DFT results

DFT-PBE run on monoclinic ordered TiSi0.75Ge0.25 [P2/m] (remark: without LO-TO splitting) finished: highest-frequency Γ mode without LO–TO splitting = 379 cm⁻¹
DFT-PBEsol run on triclinic H2TeO3 [P1] (remark: doubtful) finished: largest H–ligand distance in the first coordination shell = 1.058 Å
DFT (LDA) run on trigonal Co8Ta3Mo [P3m1] finished: volume per atom = 11.8 Å^3/atom
DFT-PBE run on cubic Ru16V6AsP6 [Fm-3m] finished: unit-cell edge length a = 11.65 Å
DFT-PBE run on Ta3NbS10 [P4mm], at 1 GPa finished: electronic density of states near the Fermi level (within about 0.4 eV) = 0.432 states/eV per atom
DFT-PBE run on HfZrO4 [Pban] finished: unit-cell edge length a = 5.100 Å, b-axis lattice constant = 5.254 Å, unit-cell parameter c = 5.099 Å, theoretical density = 8.111 g/cm3, average nearest-neighbor distance = 2.062 Å
rSCAN run on orthorhombic GaCuSSe [Pmm2], in the unit cell of CuInSSe (remark: doubtful: the gap is so narrow that the bands may be crossed or inverted) finished: calculated energy gap = 0.05 eV [measured: unstrained GaCuSSe (I-42d): band gap = 2.08 eV (experimental value quoted from Samanta)]
PET-OMat-S (machine-learned potential) run on trigonal ZnCrSe2 [P3m1] (remark: without LO-TO splitting) finished: highest-frequency Γ mode without LO–TO splitting = 224 cm⁻¹
PET-OMat-S (machine-learned potential) run on tetragonal SnCdCu2Te4 [I-42m] finished: enthalpy of formation = -0.23 eV per atom
DFT-PBE run on alpha-Al2O3 [R-3c], -3.6% biaxial strain in the (0001) plane, other dimensions held finished: lowest zone-centre optic mode frequency (negative when imaginary) = 318.7 cm⁻¹, direction-averaged optical dielectric constant = 3.172 [measured: unstrained Al2O3 (R-3c): electronic permittivity = 3.1 (single crystal, 300 K)]
PET-OMAD-S+D3(BJ) (machine-learned potential) run on orthorhombic AlGa2As3 [Imm2], biaxial ε_∥ = -1%, (001) plane finished: volume per atom = 21.9 Å^3/atom
r2SCAN+rVV10 run on trigonal PbSi3C3Sn [P3m1] finished: electronic density of states near the Fermi level (within about 0.2 eV) = 0.214 states/eV per atom